Calculated properties

In the lab, SbO2 (Pna21) shows a = 5.436, b = 4.81, c = 11.76 Å (diffraction, on the paper's own axes). At the r2SCAN+D3 level, SbO2 (Pna21) shows a unit-cell edge length a of 5.434 Å, a unit-cell edge length b of 4.815 Å and a c of 11.802 Å.
In the lab, LaAl2 (Fd-3m) shows a formation enthalpy of -36.1 kcal/mol (298 K). According to r2SCANh, MgCu2-type lanthanum dialuminide has a heat of formation of -0.57 eV/atom.
As measured, PrH2 (Fm-3m) has a volume of 13.99 Å³/atom (diffraction). According to vdW-DF-cx, fluorite-type praseodymium dihydride has a V/N of 13.9 Å³/atom.
In the lab, Ru2Ge3 (P-4c2) shows a band gap of 0.34 eV (tetragonal high-temperature phase, high-temperature phase, gap derived from resistivity, resistivity vs temperature). According to HSE06, high-temperature Ru2Ge3 has a computed energy gap of 0.81 eV.
In experiments on ScF3 (Pm-3m), the bulk modulus is 61 GPa (290 K, neutron powder diffraction). According to optB88-vdW, scandium(III) fluoride (Pm-3m, #221) has a bulk modulus of 94 GPa.
As measured, HgSe (F-43m) has a volume of 28.15 Å³/atom (diffraction). According to optB88-vdW, zinc-blende HgSe (F-43m) has a V/N of 30.5 Å³/atom.
Measurements on ZnS (F-43m) find a = 5.415 Å (zincblende, 298 K). At the SCAN level, zinc-blende ZnS (F-43m) shows a unit-cell edge length a of 5.374 Å.
According to PBE+D3, bismuthinite (Bi2S3) (Pnma) (remark: the highest of several in any direction) has a LO phonon frequency at Γ of 291 cm⁻¹.
According to PBE+D3, orthorhombic aluminium tungstate (remark: D3 may have made this false) has a V/N of 15.6 Å³/atom.
At the LDA level, K3Ta2AsS11 (Cc, #9) shows a unit-cell edge length a of 14.038 Å, a unit-cell edge length b of 12.071 Å, a c of 9.178 Å and an angle between the a and c axes of 100.24 deg.
In the lab, K2O2 (Cmce) shows a volume of 19.10 Å³/atom (diffraction). According to PBE, dipotassium peroxide (Cmce, #64) has a V/N of 19.7 Å³/atom.
At the B3LYP level, scheelite strontium tungsten oxide shows an electronic contribution to the dielectric constant of 3.15.
Experiment gives ZnGeAs2 (I-42d) a band gap of 1.15 eV. At the HISS level, chalcopyrite zinc germanium diarsenide (r²SCAN-relaxed geometry) shows a computed lowest direct bandgap of 1.39 eV.
According to PBE0, filled skutterudite CeFe4P12 (Im-3) has a V/N of 13.6 Å³/atom.
In the lab, Cs4PbBr6 (R-3c) shows a = 13.722, c = 17.299 Å (293 K, diffraction). At the optB88-vdW level, zero-dimensional perovskite tetracesium lead hexabromide shows a unit-cell edge length a of 13.634 Å and a c of 17.271 Å.
Experiment gives Ge (Fd-3m) a highest zone-centre phonon of 300.6 cm⁻¹ (diamond, Raman). According to optB86b-vdW, diamond-cubic germanium (Fd-3m, #227) (remark: without LO-TO splitting) has a highest-frequency Γ mode without LO–TO splitting of 280 cm⁻¹.
As measured, Cu2ZnGeS4 (I-4) has a band gap of 2.25 eV (single crystal, spectroscopic ellipsometry at room temperature). At the PBEsol-1/2 level, kesterite CZGeS (r²SCAN-relaxed geometry) shows a computed energy gap of 1.50 eV.
According to revPBE+D3, CeNi2Al3 (P6/mmm, #191) has a magnetic moment per atom of 0.00 μB/atom.
Experiment gives CsCl (Pm-3m) a volume of 34.84 Å³/atom (diffraction). According to revTPSS, B2 caesium chloride has a V/N of 35.7 Å³/atom.
Experiment gives Ag2WO4 (phase not stated) a formation enthalpy of -221.2 kcal/mol, or -1.37 eV/atom (298 K). According to PBE0, γ-disilver tungstate has a heat of formation of -1.27 eV/atom.
In experiments on Re (P63/mmc), the shear modulus is 180 GPa (polycrystal), the Young's modulus is 463 GPa, the Poisson's ratio is 0.26 (hexagonal, polycrystal, derived from measured elastic moduli), the C11 is 612.5 GPa (single crystal, 298 K), the C12 is 275.3 GPa (hexagonal, single crystal, 298 K) and the C13 is 206 GPa (single crystal, 298 K, adiabatic). According to RPBE, hcp rhenium has an isotropic modulus of rigidity of 169 GPa, an orientation-averaged Young's modulus of 439 GPa, a ν (polycrystalline) of 0.295, an elastic stiffness constant C11 of 597 GPa, an elastic stiffness constant C12 of 263 GPa and an elastic stiffness constant C13 of 208 GPa.
Experimentally, CaZn2N2 (P-3m1) has a = 3.464, c = 6.01 Å (powder X-ray diffraction). At the r²SCAN level, CaZn2N2 (P-3m1, #164) shows a unit-cell edge length a of 3.443 Å.
As measured, In2Te3 (F-43m) has a volume of 35.18 Å³/atom (diffraction). According to PBEsol, In2Te3 (Imm2) has a V/N of 35.0 Å³/atom.
At the AM05 level, gadolinium ferroborate (R32, #155) shows an elastic stiffness constant C33 of 193 GPa, an elastic stiffness constant C44 of 40.0 GPa and an elastic stiffness constant C66 of 58.6 GPa.
In experiments on Bi2Fe4O9 (Pbam), the optical gap is 2.13 eV (mullite-type, powder, direct transition, calcined above 873 K, diffuse reflectance). At the mTASK level, mullite-type Bi2Fe4O9 (based on the r²SCAN + U crystal structure) shows a computed energy gap of 2.96 eV.
Experiment gives ZrB12 (Fm-3m) a bulk modulus of 234 GPa (from elastic constants measured at low temperature). At the r²SCAN level, zirconium dodecaboride (Fm-3m, #225) shows a bulk modulus of 239 GPa.
According to r2SCANh, FeAl2O4 (Fd-3m) has a Fe spin magnetic moment ms of 3.29 μB.
Experiment gives Cu (Fm-3m) a volume of 11.81 Å³/atom (diffraction). At the BEEF-vdW level, fcc copper shows a V/N of 12.4 Å³/atom.
At the MS2 level, delafossite CuGaO2 (R-3m) shows a heat of formation of -1.33 eV/atom.
In the lab, CuFeS2 (I-42d) shows a smallest direct gap of 0.76 eV (film, spectroscopic ellipsometry). According to r2SCANh, copper iron disulfide (I-42d, #122) has a computed lowest direct bandgap of 1.48 eV.
According to B3LYP, C15 ZrCo2 (remark: in its own antiferromagnetic order) has a magnetic moment per atom of 0.00 μB/atom.
Experiment gives Na3MoO4Cl (P4/nmm) a volume of 16.66 Å³/atom (296 K, diffraction). At the vdW-DF-cx level, Na3MoO4Cl (P4/nmm, #129) shows a V/N of 16.9 Å³/atom.